Simulation summary

CoNiAg₆ (Cmmm, #65) / HSE06 hybrid DFT (remark: doubtful) / spin polarisation near the Fermi level -7.56 %
Ti₅Zr (Amm2, #38), fixed Ti₅Nb cell / vdW-DF-C09 / DOS near E_F (about ±0.2 eV) 1.341 states/eV per atom
C₉H₇N₅ (P1̄, #2) / rVV10 / volume per atom 9.9 A^3/atom [lab value: volume = 10.68 Å³/atom (293 K, diffraction)]
In₃Al₃As₄P₂ (Cm, #8), under 1.5 GPa pressure / DFT (PBEsol) / theoretical smallest direct gap 0.974 eV
Sb₂S₇ (P1̄, #2) / r²SCAN+D3(BJ) / ΔE_f -0.10 eV per atom
Ti6RuTeSe (P-62m) / PET-OMat-S (machine-learned potential) / volume per atom 17.2 A^3/atom
NbV₃Rh₁₂ (Im3̄m, #229), fixed V₃SbRh₁₂ cell / r2SCAN meta-GGA / average nearest-neighbor distance ⟨d_NN⟩ 2.675 angstrom / Nb-site bond length averaged over the 12 nearest neighbours 2.726 angstrom
TaNb2SiGe (Pmc21) / BEEF-vdW (remark: doubtful: it includes the strain energy of another functional's geometry) / ΔE_f -0.51 eV per atom
nitrous oxide (Pnma, #62), strained +1.12% in shear between [001] and [100] / DFT-LDA (remark: doubtful) / orientationally averaged effective hole mass (harmonic average) 3.458 m₀
chromium disilicide (P4/mmm, #123) / MACE-MPA-0 (machine-learned potential) (remark: not the ground state) / volume per atom 13.6 A^3/atom [lab value: CrSi2 (P6422): volume = 12.02 Å³/atom (diffraction)]
CuAu-ordered InGaP2 (P-4m2) / LAK / volume per atom 23.8 A^3/atom
TaZnAl2 (I-4m2) / HSE06 hybrid DFT / volume per atom 15.6 A^3/atom
C₈H₇ClO₂Ru (P1̄, #2), under 4 GPa pressure / HSE06+D3 / lattice parameter a 6.173 angstrom / unit-cell edge length b 7.165 angstrom / c 8.896 angstrom / mass per unit volume 2.461 g/cm³ / average nearest-neighbor distance ⟨d_NN⟩ 1.220 angstrom / minimum first-shell coordination distance d_min of C 1.072 angstrom
CuCo₂IO₆ (R3, #146) / HSE06 hybrid DFT / theoretical band gap E_g 0.00 eV
Rb₂MoOCl₅ (I4mm, #107), (110) biaxial strain, ε = -1% / OFR2 (remark: doubtful) / orientationally averaged effective hole mass (harmonic average) 2.406 m₀
Hf₃Sn (Pm3̄m, #221) / MACE-MPA-0 (machine-learned potential) / polycrystalline longitudinal sound velocity 3.813 km s⁻¹ / transverse elastic wave velocity in the polycrystal 1.823 km s⁻¹ / Debye temperature derived from elastic moduli 218.7 K
Ge3Si2C (P3m1), -1% biaxial strain in the (10-10) plane / r2SCAN meta-GGA / volume per atom 17.9 A^3/atom
Nb2Ta4Mo3 (P-3m1) / DFT (PBEsol) / DOS near E_F (about ±0.2 eV) 0.872 states/eV per atom
Pt₅Co₂Sn (I4/mmm, #139), fixed Ni₅Co₂Sn cell / r2SCAN meta-GGA / net magnetic moment μ 0.54 μB/atom
LaCoIn₄ (Cmcm, #63) / SevenNet-l3i5 (machine-learned potential) / ΔE_f -0.34 eV per atom
CuNb₁₃O₃₃ (C2/m, #12), (100) biaxial strain, ε = +3% / HSE06 hybrid DFT / theoretical band gap E_g 2.09 eV
C₁₅H₂₆O₃S (P1, #1), under 1 GPa pressure / MGGAC (remark: doubtful: the cell may not be fully relaxed) / orientationally averaged effective hole mass (harmonic average) 4.145 m₀
CrMnAs (P4/nmm, #129) / DFT (PBEsol) (remark: doubtful) / ΔE_f -0.09 eV per atom
Ni₃AgCu₂Al₂ (Pmmm, #47), fixed Pt₃AgCu₂Al₂ cell / HSE06 hybrid DFT / Debye temperature derived from elastic moduli 332.9 K
Pt₃Cu₄ (R3m, #160) / DFT (PBEsol) / volume per atom 13.2 A^3/atom
RePd₆Au₂ (C2/m, #12), (010) biaxial strain, ε = -0.5% / PET-OMat-S (machine-learned potential) / ΔE vs. the undeformed cell 0.462 meV per atom / average in-plane stress (σ_xx + σ_yy)/2 (tensile > 0) -0.939 GPa
GaSbSe (Cm, #8), under 2 GPa pressure / r²SCAN+rVV10 / m_e* 0.53 m₀
Al₂GeS (I4̄2d, #122) / mBJ / strong optical absorption onset E_onset at 10 μm⁻¹ 2.603 eV / optical reflectivity at a wavelength of 589 nm 29.93 % / optical constant n at 589 nm 3.416 / extinction coefficient κ (λ = 589 nm) 0.011 / optical constant n at 193 nm 1.418 / extinction coefficient κ (λ = 193 nm) 1.981
HfZr2SnTe8 (P2/m) / HSE06+D3(BJ) / volume per atom 28.9 A^3/atom
zirconium monosulfide (P4/nmm, #129) / vdW-DF3-opt1 / volume per atom 17.6 A^3/atom [lab value: volume = 19.88 Å³/atom (diffraction)]
ScTa₂Ga₄ (I4/mmm, #139), (001) biaxial strain, ε = +1.5% / r²SCAN+SOC / volume per atom 17.5 A^3/atom
Mn₄IrRhSi₂ (P4̄m2, #115) / DFT (PBEsol) / net magnetic moment μ 0.75 μB/atom